Simulation summary

Task: estimate the optB88-vdW result for ordered KMg0.5Zn0.5AuSe2 (#21).
Answer: effective mass of electrons 0.33 m₀

Task: estimate the r2SCAN result for Mn2CuGe (P4/mmm).
Answer: net spin moment 1.58 μ_B/atom

Q: What does WC give for ZrWSi (#46)?
A: The atomic volume is 16.4 Å^3/atom.

Q: What does LC-ωPBE give for Cs4Br3I (Cmmm) (on the lattice of Fr4Br3I)?
A: The calculated smallest direct gap is 9.823 eV.

Task: estimate the SCAN result for Co2AlGe2 (#164) ((0001)-plane biaxial strain: +1%).
Answer: density of electronic states g(E) within roughly 0.2 eV on either side of the Fermi level 0.360 states/eV per atom

Task: estimate the r2SCAN-L result for Zr8Pt2CuNi (#139) (remark: doubtful: it includes the strain energy of another functional's geometry).
Answer: formation enthalpy -0.45 eV per atom

Q: What does PBEsol give for Zr2TaSi2 (#127)?
A: The bulk modulus K is 168 GPa.

Task: estimate the PBEsol result for MnZn12 (#204) (lattice fixed to that of MnAl12).
Answer: minimum optical phonon frequency ω_min at the Γ point (imaginary modes negative) 51.81 cm^-1

Q: What does mTASK give for K2NaBi (#216)?
A: The direction-averaged hole mass mh (harmonic mean) is 0.746 m₀.

Task: estimate the HSEsol result for ordered PtSe1.2Te0.8 (#156) (uniaxially strained by +2.25% along [11-20], zero transverse strain).
Answer: density of electronic states g(E) within roughly 0.4 eV on either side of the Fermi level 0.260 states/eV per atom

Task: estimate the MACE-MPA-0 (machine-learned potential) result for Mg3Cd3Se5Te (#156) (uniaxial strain ∥ [0001]: -0.8%).
Answer: minimum optical phonon frequency ω_min at the Γ point (imaginary modes negative) 23.62 cm^-1

Task: estimate the MACE-MPA-0 (machine-learned potential) result for Ga2AlN2As (#156) (lattice fixed to that of Ga2AlN2P) (remark: without LO-TO splitting).
Answer: highest Γ-point phonon frequency 634 cm^-1

Task: estimate the HSE06 result for BSi2As (#122) ((001)-plane biaxial strain: -0.75%).
Answer: calculated smallest direct gap 0.645 eV, strain energy per atom 1.405 meV per atom and average in-plane normal stress (+ tensile, − compressive) -1.855 GPa

Task: estimate the HSE06 result for SrMgZn2Ge2 (#164).
Answer: density of electronic states g(E) within roughly 0.2 eV on either side of the Fermi level 0.106 states/eV per atom

Task: estimate the HSE06 result for NbAsS (Immm) (+3% uniaxial strain along [001]).
Answer: density of electronic states g(E) within roughly 0.2 eV on either side of the Fermi level 0.537 states/eV per atom, strain energy per atom 6.794 meV per atom and σ_uniaxial (tensile > 0) 4.804 GPa

Task: estimate the r2SCAN result for TiCu3S4 (I-42m).
Answer: density of electronic states g(E) within roughly 0.2 eV on either side of the Fermi level 0.928 states/eV per atom

Task: estimate the PET-OMat-S (machine-learned potential) result for Ag2ZnSnTe4 (I-4) (remark: without LO-TO splitting).
Answer: highest Γ-point phonon frequency 168 cm^-1

Q: What does optB88-vdW give for iridium monoboride (IrB) (#63)?
A: The calculated E_gap is 0.00 eV.

Q: What does PBEsol give for TaNi2In (#225)?
A: The bulk modulus K is 196 GPa.

Task: estimate the HSE06 result for KO (C2/m).
Answer: atomic volume 19.9 Å^3/atom
In the lab, KO (Cmce) shows a volume of 19.10 Å³/atom (diffraction).

Q: What does HSE12 give for SrMgGa3 (#119) (lattice fixed to that of SrMgAl3)?
A: The calculated E_gap is 0.00 eV.

Task: estimate the PET-MAD-S 1.6 (machine-learned potential) result for Mo2RhCu (#47).
Answer: formation enthalpy 0.06 eV per atom

Q: What does CHGNet 0.3.0 (machine-learned potential) give for L12 TiPd3 (#221) (uniaxial strain ∥ [111]: +1.5%)?
A: The strain energy per atom is 1.226 meV per atom and the σ_uniaxial (tensile > 0) is 1.750 GPa.

Task: estimate the PBEsol result for Bi8Pd3Rh (C2/m).
Answer: bulk modulus K 64 GPa

Task: estimate the r2SCAN+rVV10 result for ordered In0.2Al0.8N (#44).
Answer: calculated smallest direct gap 2.676 eV
In the lab, In0.2Al0.8N (alloy, P63mc) shows a band gap of 4.44 eV (film, in the basal plane, 300 K, spectroscopic ellipsometry).

Q: What does r2SCAN+SOC give for AuZn (#198)?
A: The atomic volume is 15.8 Å^3/atom.
In the lab, AuZn (Pm-3m) shows a volume of 16.23 Å³/atom (diffraction).

Q: What does PBEsol give for TaPd2 (#71) (+3.6% equibiaxial strain in (001), other strain components zero)?
A: The ⟨vF⟩ is 4.842 10⁵ m/s, the strain energy per atom is 59.40 meV per atom and the average in-plane normal stress (+ tensile, − compressive) is 15.78 GPa.

Task: estimate the vdW-DF3-opt1 result for TlSe-type In0.5Ga0.5Te (#140) (remark: doubtful).
Answer: minimum optical phonon frequency ω_min at the Γ point (imaginary modes negative) -30.83 cm^-1

Q: What does HSE06 give for CuAu-type NbIr (uniaxially strained by -1.5% along [100], zero transverse strain)?
A: The calculated E_gap is 0.00 eV.
As measured, unstrained NbIr (phase not stated) has a band gap of 0 eV (a metal, no gap).

Task: estimate the CHGNet 0.3.0 (machine-learned potential) result for Hg2ZnSe3 (#156) (P = 4 GPa) (remark: doubtful: it relaxed to a cell whose proportions differ from the given one's by over 8%; without LO-TO splitting).
Answer: highest Γ-point phonon frequency 205 cm^-1

Q: What does MACE-MPA-0 (machine-learned potential) give for InAl4NAs4 (#44)?
A: The Debye temperature from elastic constants is 320.4 K.

Q: What does PBEsol give for ordered Cd0.5Zn0.5S0.5Se0.5 (#25) (remark: doubtful)?
A: The static k value is 10.3.